First-principles data

Task: estimate the DFT-PBE result for FeAlF5 (Immm).
Answer: lattice constant a 3.616 angstrom, b lattice parameter 6.314 angstrom, c-axis length 7.525 angstrom, crystal density 3.438 g/cm^3, average nearest-neighbour interatomic distance 1.841 angstrom and shortest nearest-neighbor distance 1.808 angstrom
As measured, it has a = 3.557, b = 6.203, c = 7.429 Å (diffraction, on the paper's own axes).

Q: What does r2SCAN+D3(BJ) give for TiSSe (P-3m1)?
A: The lattice constant a is 3.466 angstrom and the c-axis length is 11.74 angstrom.

Q: What does DFT (LDA) give for niobium?
A: The lattice constant a is 3.248 angstrom, the crystal density is 9.006 g/cm^3, the average nearest-neighbour interatomic distance is 2.813 angstrom and the shortest nearest-neighbor distance is 2.813 angstrom.
In the lab, Nb (Im-3m) shows a = 3.294 Å (bcc, 293 K, X-ray diffraction) and a density of 8.58 g/cm³ (bcc, 293 K, X-ray diffraction).

Q: What does DFT-PBEsol give for Cd3Hg3S3TeSe2 (P31m)?
A: The lattice constant a is 7.416 angstrom, the c-axis length is 6.995 angstrom, the crystal density is 6.583 g/cm^3, the average nearest-neighbour interatomic distance is 2.578 angstrom and the shortest nearest-neighbor distance is 2.529 angstrom.

Q: What does DFT-PBE give for AgAl3 (P-1)?
A: The lattice constant a is 2.882 angstrom, the b lattice parameter is 4.958 angstrom and the c-axis length is 9.543 angstrom.

Q: What does DFT-r2SCAN give for a Ca-on-Y substitution in scheelite-type yttrium arsenate (1 out of 4)?
A: The lattice constant a is 5.017 angstrom, the c-axis length is 11.29 angstrom, the average distance from the impurity site to the 8 nearest atoms is 2.420 angstrom and the per-atom volume change ΔV/V_0 is 1.272 %.

Q: What does DFT-PBEsol give for Co9Cu5 (P3m1)?
A: The lattice constant a is 2.466 angstrom and the c-axis length is 28.50 angstrom.

Q: What does DFT-PBEsol give for a Zn-on-Al substitution (11-fold site) in Sc3Ta3Al2N2 (Amm2) (1 out of 6)?
A: The lattice constant a is 8.611 angstrom, the b lattice parameter is 3.236 angstrom, the c-axis length is 10.98 angstrom, the average distance from the impurity site to the 11 nearest atoms is 2.940 angstrom and the per-atom volume change ΔV/V_0 is -0.421 %.

Task: estimate the DFT-PBEsol result for a N-on-Ge substitution in Si4GeC3 (P-43m) (1 out of 4).
Answer: lattice constant a 4.563 angstrom, average distance from the impurity site to the 4 nearest atoms 1.923 angstrom and per-atom volume change ΔV/V_0 -5.649 %

Q: What does DFT-PBE give for a Ga-on-Be substitution (site 5 of 10) in Be24HfMn (C2/m) (1 out of 24)?
A: The lattice constant a is 8.518 angstrom, the b lattice parameter is 7.398 angstrom, the c-axis length is 8.495 angstrom, the average distance from the impurity site to the 14 nearest atoms is 2.480 angstrom and the per-atom volume change ΔV/V_0 is 3.579 %.

Q: What does PBE+D3(BJ) give for Bi4Se3 (C2/m)?
A: The lattice constant a is 7.354 angstrom, the b lattice parameter is 4.292 angstrom, the c-axis length is 13.47 angstrom, the crystal density is 8.538 g/cm^3, the average nearest-neighbour interatomic distance is 2.959 angstrom and the mean bond length at the Se site for 3-fold coordination is 2.956 angstrom.

Task: estimate the DFT-PBEsol result for In4GaSb5 (Cm).
Answer: lattice constant a 7.888 angstrom, b lattice parameter 4.554 angstrom and c-axis length 18.79 angstrom

Q: What does DFT-PBEsol give for an Al-on-Si substitution (site 2 of 3) in SnSiGe2 (P3m1) (1 out of 9)?
A: The lattice constant a is 4.099 angstrom, the c-axis length is 20.46 angstrom, the average distance from the impurity site to the 4 nearest atoms is 2.516 angstrom and the per-atom volume change ΔV/V_0 is 0.196 %.

Q: What does DFT-PBEsol give for sodium iodide (Fm-3m)?
A: The lattice constant a is 6.392 angstrom.
Measurements on it find a = 6.46 Å (300 K).

Q: What does rev-vdW-DF2 give for an As-on-Se substitution (next to 3 Mo) in WMoSe2Te2 (P3m1) (1 out of 8)?
A: The lattice constant a is 3.428 angstrom, the c-axis length is 13.42 angstrom, the average distance from the impurity site to the 3 nearest atoms is 2.536 angstrom and the per-atom volume change ΔV/V_0 is -0.695 %.

Task: estimate the DFT-PBE result for a Hf-on-Zr substitution in ZrNbC2 (P4/mmm) (1 out of 8).
Answer: lattice constant a 3.245 angstrom, c-axis length 4.581 angstrom, average distance from the impurity site to the 6 nearest atoms 2.280 angstrom and per-atom volume change ΔV/V_0 -0.250 %

Q: What does DFT-PBEsol give for an In-on-Cd substitution in cadmium telluride (1 out of 16)?
A: The lattice constant a is 6.524 angstrom, the average distance from the impurity site to the 4 nearest atoms is 2.918 angstrom and the per-atom volume change ΔV/V_0 is 1.292 %.

Task: estimate the DFT-PBEsol result for a Bi-on-Nb substitution in HfNbCN (R3m) (1 out of 7).
Answer: lattice constant a 3.206 angstrom, c-axis length 15.69 angstrom, average distance from the impurity site to the 6 nearest atoms 2.378 angstrom and per-atom volume change ΔV/V_0 3.499 %

Q: What does DFT-PBE give for MoGeSi (I4mm)?
A: The lattice constant a is 3.277 angstrom, the c-axis length is 8.081 angstrom, the crystal density is 7.527 g/cm^3, the average nearest-neighbour interatomic distance is 2.636 angstrom and the shortest nearest-neighbor distance is 2.633 angstrom.

Task: estimate the DFT-r2SCAN result for C substituting for N (next to 1 Hf, 3 Ti and 2 Zr) in HfZrTi4N6 (C2/m) (8.33% C).
Answer: lattice constant a 15.94 angstrom, b lattice parameter 3.090 angstrom, c-axis length 5.357 angstrom, average distance from the impurity site to the 6 nearest atoms 2.182 angstrom and per-atom volume change ΔV/V_0 0.634 %

Q: What does DFT-PBEsol give for NiFe (C2/m)?
A: The lattice constant a is 9.193 angstrom, the b lattice parameter is 2.466 angstrom, the c-axis length is 4.312 angstrom, the crystal density is 8.807 g/cm^3, the average nearest-neighbour interatomic distance is 2.463 angstrom and the angle β between the conventional lattice vectors a and c is 117.9 degrees.
When NiFe (tetrataenite, P4/mmm) is measured, the density is 8.275 g/cm³ (calculated from cell).

Q: What does DFT-PBE give for CrB-type VB (Cmcm)?
A: The lattice constant a is 3.054 angstrom, the b lattice parameter is 8.050 angstrom, the c-axis length is 2.971 angstrom, the crystal density is 5.615 g/cm^3, the average nearest-neighbour interatomic distance is 2.015 angstrom and the shortest nearest-neighbor distance is 1.791 angstrom.
As measured, VB (Cmcm) has a = 3.062, b = 8.05, c = 2.973 Å (295 K, diffraction, on the paper's own axes) and a density of 5.44 g/cm³ (CrB type, pycnometry).

Q: What does DFT-PBEsol give for MgIn2Sb (Cm)?
A: The lattice constant a is 9.522 angstrom, the b lattice parameter is 4.098 angstrom, the c-axis length is 5.493 angstrom, the crystal density is 6.144 g/cm^3, the average nearest-neighbour interatomic distance is 2.959 angstrom and the angle β between the conventional lattice vectors a and c is 108.7 degrees.

Q: What does DFT-PBEsol give for a Mn-on-Cu substitution in Hf2AuCuSi4 (P-4m2) (1 out of 4)?
A: The lattice constant a is 3.718 angstrom, the c-axis length is 9.027 angstrom, the average distance from the impurity site to the 8 nearest atoms is 2.595 angstrom and the per-atom volume change ΔV/V_0 is 0.258 %.